Calculated properties

DFT-r2SCAN gives LaAl3O6 (C2/c, no. 15) a calculated largest energy gap near the Fermi level of 4.672 eV and a calculated energy gap between occupied and unoccupied states of 4.672 eV. DFT-HSE06 predicts that a neutral As monovacancy (V_As) (site 2 of 2) in Al5As3Se3 (Pm, no. 6) (33-atom host supercell) has a calculated largest energy gap near the Fermi level of 0.705 eV, a calculated energy gap between occupied and unoccupied states of 0.705 eV, a total spin moment per cell of 1 μB and a maximum local spin moment of 0.091 μB. DSH predicts that a Se dopant on an I site (Se_I) (site 1 of 3) in CsRb4I5 (Immm, no. 71) (1-in-15 replacement) (remark: doubtful) has a calculated largest energy gap near the Fermi level of 3.823 eV. GW (G₀W₀@PBEsol) predicts that a neutral Ge monovacancy (V_Ge) in GeSeTe (C2, no. 5) (36-atom host supercell) has a calculated largest energy gap near the Fermi level of 0.902 eV and a calculated energy gap between occupied and unoccupied states of 0.902 eV. In experiments on BaSnO3 (perovskite, Pm-3m), the band gap is 3.1 eV. DFT-PBEsol gives BaSnO3 (I4/mcm, no. 140) a calculated largest energy gap near the Fermi level of 0.831 eV and a calculated energy gap between occupied and unoccupied states of 0.831 eV. DFT-HSE06 predicts that In4GaAl2As7 (Cm, no. 8) has a calculated largest energy gap near the Fermi level of 1.056 eV and a calculated energy gap between occupied and unoccupied states of 1.056 eV. DFT-HSE06 gives the neutral O interstitial (O_i) in elpasolite Cs2NaSbCl6 (30-atom host supercell) a calculated largest energy gap near the Fermi level of 3.679 eV and a calculated energy gap between occupied and unoccupied states of 3.679 eV. GW (G₀W₀@HSE06) predicts that a Se dopant on a Mg site (Se_Mg) in antifluorite Mg2C (1-in-32 replacement) has a calculated largest energy gap near the Fermi level of 0.972 eV and a calculated energy gap between occupied and unoccupied states of 0.972 eV. DFT-HSE06 predicts that CsKMg2Sb2 (P4mm, no. 99) has a calculated largest energy gap near the Fermi level of 1.605 eV and a calculated energy gap between occupied and unoccupied states of 1.605 eV. DFT-HSE06 gives a neutral N monovacancy (v_N) (5-fold site) in Ca2VN3 (Cmc2_1, no. 36) (36-atom host supercell) (remark: doubtful) a calculated largest energy gap near the Fermi level of 1.661 eV. In the lab, undoped SiC (2H, P63mc) shows a band gap of 3.33 eV (indirect). DFT (LDA) predicts that a S dopant on a C site (S_C) in 2H-SiC (P6_3mc, no. 186) (1-in-18 replacement) has a calculated largest energy gap near the Fermi level of 1.863 eV and a calculated energy gap between occupied and unoccupied states of 0.000 eV. Experimentally, undoped CuGaS2 (chalcopyrite, I-42d) has a band gap of 2.43 eV (300 K). DFT-r2SCAN predicts that Ge substituting for Ga in chalcopyrite CuGaS2 (I-42d) (1 in 8) (remark: doubtful) has a calculated largest energy gap near the Fermi level of 0.408 eV. SCAN0 predicts that a neutral Pb-on-Ca antisite in Sr2CaPbS4 (P2/m) (32-atom cell) has a calculated largest energy gap near the Fermi level of 4.052 eV and a calculated energy gap between occupied and unoccupied states of 4.052 eV. DFT-HSE06 predicts that neutral Zn on the Mg site (Zn_Mg) (site 2 of 2) in Mg2Cd2Zn3O7 (R3m, no. 160) (42-atom host supercell) has a calculated largest energy gap near the Fermi level of 1.751 eV and a calculated energy gap between occupied and unoccupied states of 1.751 eV. DFT-HSE06 gives CaPb4S5 (I4/m) a calculated largest energy gap near the Fermi level of 1.645 eV and a calculated energy gap between occupied and unoccupied states of 1.645 eV. HISS predicts that Rb2ThSnS4 (P2/m) has a calculated largest energy gap near the Fermi level of 2.176 eV and a calculated energy gap between occupied and unoccupied states of 2.176 eV. DFT-HSE06 predicts that Sb substituting for Bi in BiRhF6 (R-3) (1 in 4) has a calculated largest energy gap near the Fermi level of 3.428 eV and a calculated energy gap between occupied and unoccupied states of 3.428 eV. r²SCANh gives Ba2CuSi2O7 (P-42_1m, no. 113) (remark: doubtful) a calculated largest energy gap near the Fermi level of 2.777 eV. DFT-HSE06 predicts that O substituting for F in KSnF3 (R-3) (8.33% O) has a calculated largest energy gap near the Fermi level of 2.323 eV, a calculated energy gap between occupied and unoccupied states of 1.769 eV, a total spin moment per cell of 1 μB and a maximum local spin moment of 0.189 μB. DFT-HSE06 gives a neutral Au interstitial in Rb2KAu3Bi2 (R-3m) (32-atom cell) a calculated largest energy gap near the Fermi level of 0.394 eV and a calculated energy gap between occupied and unoccupied states of 0.000 eV. As measured, undoped CuInTe2 (chalcopyrite, I-42d) has a band gap of 0.95 eV (298 K). r²SCAN+D3(BJ)-ATM gives an Ag dopant on a Cu site (Ag_Cu) in CuInTe2 (I-42d, no. 122) (1-in-8 replacement) a calculated largest energy gap near the Fermi level of 0.474 eV and a calculated energy gap between occupied and unoccupied states of 0.474 eV. As measured, undoped BeO (wurtzite, P63mc) has a band gap of 10.6 eV. DFT-r2SCAN gives a Si dopant on an O site (Si_O) in wurtzite BeO (1-in-24 replacement) a calculated largest energy gap near the Fermi level of 3.004 eV and a calculated energy gap between occupied and unoccupied states of 1.365 eV. DD-r²SCANH gives a neutral Se-on-Te antisite in Al2TeSe4 (I4/m) (28-atom cell) a calculated largest energy gap near the Fermi level of 2.206 eV and a calculated energy gap between occupied and unoccupied states of 2.206 eV. sX-LDA predicts that a N dopant on an O site (N_O) in Fr2NiO2 (I4/mmm, no. 139) (1-in-10 replacement) (remark: doubtful) has a calculated largest energy gap near the Fermi level of 1.662 eV, a calculated energy gap between occupied and unoccupied states of 1.662 eV, a total spin moment per cell of 9 μB and a maximum local spin moment of 1.652 μB.